First-principles data

| crystal | symmetry | method | remark | formation energy from the elements [eV/atom] | measured |
|---|---|---|---|---|---|
| C5 Hf4 Ta1 | R-3m, rhombohedral | SCAN | doubtful: it includes the strain energy of another functional's geometry | -1.04 | - |
| InLiO | C2/m | PBE+D3 | doubtful: it includes the strain energy of another functional's geometry | -1.12 | - |
| orthorhombic platinum silicide | - | PET-MAD-S 1.6 (machine-learned potential) | - | -0.69 | formation enthalpy = -120 kJ/mol (298.15 K) |
| hexagonal tungsten(VI) oxide | P6/mmm, hexagonal | DFT-PBE | - | -2.14 | WO3 (yellow, P21/c): formation enthalpy = -200.8 kcal/mol, or -2.177 eV/atom (298 K) |
| In1 N2 Sc1 | Pmm2, orthorhombic | SCAN | doubtful: it includes the strain energy of another functional's geometry | -1.03 | - |
| TaSi4C3Ge2 | P3m1 | DFT (LDA) | doubtful: it includes the strain energy of another functional's geometry | 0.14 | - |
| Ge3 Mo1 Si7 W4 | Cm, monoclinic | DFT-PBE | doubtful: it includes the strain energy of another functional's geometry | -0.22 | - |
| C1 O8 Si2 Sn1 | P3m1, trigonal | DFT-PBEsol | - | -1.88 | - |
| Mg2GeSiO6 | R3 | DFT-PBE | doubtful: it includes the strain energy of another functional's geometry | -2.37 | - |
| S1 Se1 Te4 Zn6 | P3, trigonal | SevenNet-l3i5 (machine-learned potential) | - | -0.54 | - |
| Au1 Mn2 Pd1 | Pmmm, orthorhombic | DFT-PBEsol | doubtful: it includes the strain energy of another functional's geometry | -0.25 | - |
| Ba2 Bi1 O6 V1 | Pm, monoclinic | DFT-PBE | doubtful: it includes the strain energy of another functional's geometry | -2.13 | - |
| Si3GeAs4SeO | P1 | DFT-PBE | - | -0.31 | - |
| Y1 Zn2 | P63/mmc, hexagonal | LAK | doubtful: it includes the strain energy of another functional's geometry | -0.34 | Y1 Zn2 (Imma): formation enthalpy = -0.4968 eV/atom (powder, 298 K, zinc vapour pressure by dew point) |
| Cd1 O6 Si2 Zn1 | R3, rhombohedral | SevenNet-l3i5 (machine-learned potential) | - | -2.04 | - |
| Cu1 Ga1 Mg4 O6 | P2/m, monoclinic | DFT-PBEsol | - | -2.22 | - |